crystal  symmetry  case  functional  result  experiment
lanthanum hexaboride (LaB6)  Pm-3m, cubic  at 2.5 GPa  DFT (PBEsol)  lattice constant a 4.112 Å; density 4.865 g/cm³; mean distance to the nearest neighbour 1.837 Å; shortest distance from La to its first shell of neighbours 3.021 Å; longest distance from La to its first shell of neighbours 3.021 Å; change in volume -1.338 %  LaB6 (cubic hexaboride, Pm-3m) at ambient pressure: a = 4.156 Å (300 K, neutron powder diffraction); LaB6 (cubic, CsCl type, Pm-3m) at ambient pressure: density 4.72 g/cm³
CoZr3Ni2Si3  P3m1, trigonal  -3% biaxial strain in the (0001) plane  DFT (PBE)  lattice constant a 3.845 Å; lattice constant c 11.57 Å; density 5.991 g/cm³; mean distance to the nearest neighbour 2.434 Å; shortest distance from Si to its first shell of neighbours 2.349 Å; strain normal to the (0001) plane 4.191 %  -
perovskite gadolinium scandium oxide  -  -0.8% uniaxial strain along [010]  DFT (PBEsol)  lattice constant a 5.739 Å; lattice constant b 7.846 Å; lattice constant c 5.464 Å; density 6.755 g/cm³; mean distance to the nearest neighbour 2.117 Å; shortest distance from Gd to its first shell of neighbours 2.247 Å  GdScO3 (Pnma): a = 5.745, b = 7.929, c = 5.481 Å (diffraction, on the paper's own axes); unstrained GdScO3 (perovskite, Pnma): density 6.638 g/cm³ (from unit-cell volume)
ScGaO3  P6_3/mmc, hexagonal  +2% uniaxial strain along [0001]  DFT (PBEsol)  lattice constant a 3.270 Å; lattice constant c 11.97 Å; density 4.875 g/cm³; mean distance to the nearest neighbour 1.977 Å; shortest distance from Sc to its first shell of neighbours 2.140 Å; longest distance from Sc to its first shell of neighbours 2.140 Å  -
ordered Ta0.5Nb0.5N  P-6, hexagonal  -  DFT (PBEsol)  lattice constant a 5.186 Å; lattice constant c 5.783 Å; density 11.16 g/cm³; mean distance to the nearest neighbour 2.074 Å  -
IrCoGeSi  P2_1, monoclinic  -3% biaxial strain in the (001) plane  DFT (PBE)  lattice constant a 4.566 Å; lattice constant b 4.518 Å; lattice constant c 5.060 Å; density 11.20 g/cm³; mean distance to the nearest neighbour 2.354 Å; shortest distance from Si to its first shell of neighbours 2.340 Å  -
BaNi2PAs  P4mm  +0.8% uniaxial strain along [110]  DFT (PBE)  lattice constant a 3.974 Å; lattice constant c 6.175 Å; density 6.139 g/cm³; mean distance to the nearest neighbour 2.520 Å; shortest distance from Ba to its first shell of neighbours 3.321 Å; longest distance from Ba to its first shell of neighbours 3.974 Å  -
CoPt2NiAl4  Amm2, orthorhombic  +4.5% biaxial strain in the (001) plane  DFT (PBEsol)  lattice constant a 4.459 Å; lattice constant b 5.867 Å; lattice constant c 8.339 Å; density 9.374 g/cm³; mean distance to the nearest neighbour 2.499 Å; shortest distance from Al to its first shell of neighbours 2.474 Å  -
ordered Ta0.5Nb0.5P  Imm2, orthorhombic  -1% biaxial strain in the (001) plane  DFT (PBE)  lattice constant a 3.298 Å; lattice constant b 3.313 Å; lattice constant c 11.54 Å; density 8.842 g/cm³; mean distance to the nearest neighbour 2.530 Å; shortest distance from Ta to its first shell of neighbours 2.531 Å  -
Ti3Ta3Al2C4  P3m1, trigonal  -  DFT (PBE)  lattice constant a 3.097 Å; lattice constant c 18.78 Å; density 8.390 g/cm³; mean distance to the nearest neighbour 2.268 Å; shortest distance from C to its first shell of neighbours 2.086 Å; longest distance from C to its first shell of neighbours 2.217 Å  -
Sc2V2NiAg  P4/mmm, tetragonal  -  DFT (PBEsol)  lattice constant a 2.967 Å; lattice constant c 10.85 Å; density 6.232 g/cm³; mean distance to the nearest neighbour 2.696 Å  -
ordered W0.5Mo0.5SSe  P-6m2, hexagonal  -  PBE+D3(BJ)  lattice constant a 3.210 Å; lattice constant c 12.45 Å; density 7.505 g/cm³; mean distance to the nearest neighbour 2.467 Å  -
B20 manganese silicide  P2_13, cubic  +0.8% uniaxial strain along [111]  DFT-LDA  lattice constant a 4.442 Å; density 6.294 g/cm³; mean distance to the nearest neighbour 2.247 Å; shortest distance from Mn to its first shell of neighbours 2.243 Å; longest distance from Mn to its first shell of neighbours 2.740 Å; mean transverse strain -0.164 %  unstrained MnSi (cubic, P213): a = 4.557 Å, density 5.9 g/cm³
VSn2  Fddd  +0.8% uniaxial strain along [010]  DFT (PBEsol)  lattice constant a 5.431 Å; lattice constant b 9.429 Å; lattice constant c 18.48 Å; density 8.097 g/cm³; mean distance to the nearest neighbour 2.764 Å; shortest distance from Sn to its first shell of neighbours 2.758 Å  VSn2 (Fddd): a = 5.485, b = 9.488, c = 18.667 Å (diffraction, on the paper's own axes)
anti-CdCl2-type Cs2O  R-3m  -2.4% biaxial strain in the (0001) plane  DFT (PBEsol)  lattice constant a 4.026 Å; lattice constant c 21.16 Å; density 4.727 g/cm³; mean distance to the nearest neighbour 2.795 Å; shortest distance from Cs to its first shell of neighbours 2.795 Å; longest distance from Cs to its first shell of neighbours 2.795 Å  unstrained Cs2O (R-3m): a = 4.256, c = 18.99 Å (diffraction); unstrained Cs2O (anti-CdCl2 type, R-3m): density 4.71 g/cm³ (powder, calculated from measured lattice constants, X-ray density)
body-centered cubic elemental sodium  -  -  DFT (PBEsol)  lattice constant a 4.170 Å; density 1.053 g/cm³; mean distance to the nearest neighbour 3.611 Å  a = 4.291 Å (bcc), density 0.968 g/cm³ (bcc, 293 K)
Sr2Zr2P3Cl3  Amm2, orthorhombic  -  DFT (PBE)  lattice constant a 6.164 Å; lattice constant b 6.223 Å; lattice constant c 13.09 Å; density 3.683 g/cm³; mean distance to the nearest neighbour 2.672 Å; shortest distance from P to its first shell of neighbours 2.293 Å  -
1T-hafnium(IV) selenide  -  -  PBE+D3(BJ)  lattice constant a 3.713 Å; lattice constant c 6.082 Å; density 7.692 g/cm³; mean distance to the nearest neighbour 2.666 Å  a = 3.747 Å, density 7.46 g/cm³
ordered SnS1.25Se0.75  Cm, monoclinic  -1.5% biaxial strain in the (001) plane  DFT (PBEsol)  lattice constant a 12.57 Å; lattice constant b 7.438 Å; lattice constant c 7.372 Å; density 5.070 g/cm³; mean distance to the nearest neighbour 2.600 Å; shortest distance from Sn to its first shell of neighbours 2.567 Å  -
Al2BN3  P6_3mc, hexagonal  -  r2SCAN meta-GGA  lattice constant a 2.949 Å; lattice constant c 14.29 Å; density 3.294 g/cm³; mean distance to the nearest neighbour 1.719 Å  -
ordered In0.5Al0.5P0.5Sb0.375As0.125  R3m, rhombohedral  -  DFT (PBE)  lattice constant a 8.536 Å; lattice constant c 20.79 Å; density 4.295 g/cm³; mean distance to the nearest neighbour 2.492 Å; shortest distance from Sb to its first shell of neighbours 2.638 Å; longest distance from Sb to its first shell of neighbours 2.826 Å  -
Al4P3Sb  R3m  -  DFT (PBE)  lattice constant a 4.013 Å; lattice constant c 39.51 Å; density 2.916 g/cm³; mean distance to the nearest neighbour 2.415 Å; shortest distance from Al to its first shell of neighbours 2.379 Å; longest distance from Al to its first shell of neighbours 2.672 Å  -
Ga2AsSb  P3m1  +1% biaxial strain in the (0001) plane  DFT (PBE)  lattice constant a 4.266 Å; lattice constant c 6.938 Å; density 5.105 g/cm³; mean distance to the nearest neighbour 2.559 Å; shortest distance from Ga to its first shell of neighbours 2.504 Å; longest distance from Ga to its first shell of neighbours 2.699 Å  -
SnWO5  Pmn2_1, orthorhombic  -  r2SCAN meta-GGA  lattice constant a 3.802 Å; lattice constant b 3.870 Å; lattice constant c 13.38 Å; density 6.455 g/cm³; mean distance to the nearest neighbour 1.883 Å; shortest distance from Sn to its first shell of neighbours 1.934 Å  -